DFT results

At the GGA-PBE level, KNdTe2 in No. 227 (remark: 4f levels left out) shows a calculated smallest direct gap of 1.18 eV.
According to GGA-PBE, KMnCrF6 in No. 216 has a mean atomic volume of 14.8 Å³ per atom.
According to HSE, Hf2O3Cl2 in C2/m has a calculated bandgap of 6.52 eV.
According to PBE0, Rb2KInF6 in Fm-3m has a mean atomic volume of 19.5 Å³ per atom. In the lab, it shows a volume of 18.78 Å³/atom (298 K, diffraction).
According to GGA-PBE, Rb2TlCrSe3 in No. 40 has a calculated smallest direct gap of 1.25 eV.
At the PBEsol+U+V level, Rb2CuNiF6 in C2 (element: Cu) shows a mean U_LR of 8.65 eV, a mean linear-response V (metal–ligand) of 1.05 eV and a d character of the VBM (PBEsol+U+V) of 23 %.
According to HSE, Li4Fe6O11 in No. 5 has a calculated smallest direct gap of 4.28 eV and a mass density of 3.61 g/cm3.
According to r²SCAN, GdY2H4 in No. 166 has a magnetization M of 1.16 μB/atom.
At the r²SCAN+U level, Rb2MnOF4 in No. 123 shows a calculated bandgap of 1.91 eV.
At the r²SCAN+rVV10 level, K4BiBr in No. 141 shows a mass density of 2.73 g/cm3, an energy relative to the most stable decomposition products of 76 meV/atom and a cohesive energy per atom of 2.21 eV atom⁻¹.
At the r²SCAN+rVV10 level, U2O3Cl4 in C2/m shows a mean atomic volume of 22.6 Å³ per atom.
According to PBEsol+DMFT at 600 K with a fixed double counting, paramagnetic, CaCo12B6 in No. 166 (double counting: fixed, kelvin: 600) has a DMFT bandgap E_g in the PM phase of 0.0 eV, a DMFT mass enhancement of 1.7, a linear specific-heat coefficient γ (DMFT, per f.u.) of 118.5 mJ/(mol K²), a largest PM-state long-lived site magnetic moment along one axis calculated with DMFT of 0.4 μB and a max. local √⟨m_z²⟩ (DMFT) of 1.50 μB.
According to r²SCAN, NaIrP in P4/nmm has a mass density of 7.71 g/cm3, a cohesive energy per atom of 4.44 eV atom⁻¹ and an electronic density of states at the Fermi level N(E_F) of 0.54 per eV per atom.
At the HSE level, AgPbSeF in No. 129 shows a calculated smallest direct gap of 2.43 eV.
At the r²SCAN level, CaEuZr2O6 in No. 26 shows a formation energy per atom of -3.58 eV atom⁻¹.
At the r²SCAN level, MnCrAsO6 in No. 149 shows a mass density of 5.47 g/cm3 and a cohesive energy per atom of 4.81 eV atom⁻¹.
At the r²SCAN+rVV10 level, GdPtBi in F-43m shows a largest site-resolved magnetic moment of 7.05 μB, a volume magnetization μ_0M of 0.00 T, a magnitude of the spin polarization at the Fermi level of 0.0 % and a ferromagnetic stabilization energy relative to the lowest competing magnetic order of -8 meV per magnetic atom. When GdPtBi (F-43m) is measured, the ordered moment is 7.6 μB (half-Heusler (MgAgAs type), for Gd, 0 K, neutron powder diffraction) and the saturation moment per atom is 2.167 μB (single crystal, in a saturating field, 1.4 K, high-field magnetisation).
According to r²SCAN linear response, mean field, HfMnCo2H in Immm (transition: Curie) has a mean-field T_C from linear-response exchange parameters of 1609 K.
At the r²SCAN+U+rVV10 level, LiCd9Ti4Cl26 in R3 shows a mass density of 3.68 g/cm3, an energy relative to the most stable decomposition products of 51 meV/atom and an electronic density of states at the Fermi level N(E_F) of 0.13 per eV per atom.
At the r²SCAN level, MoCr2Co2Be18 in No. 227 shows a modulus of rigidity of 128 GPa and a Young's modulus E of 297 GPa.
According to r²SCAN, Y2ZrO5 in No. 15 has a magnetization M of 0.00 μB/atom.
According to r²SCAN+rVV10, KSrNbTcO6 in No. 216 has a mean atomic volume of 12.5 Å³ per atom.
According to r²SCAN+rVV10, MnCoAs in No. 189 has a modulus of rigidity of 65 GPa and a Young's modulus E of 170 GPa.
According to r²SCAN+rVV10, TiP2S6 in No. 146 has a calculated smallest direct gap of 1.52 eV.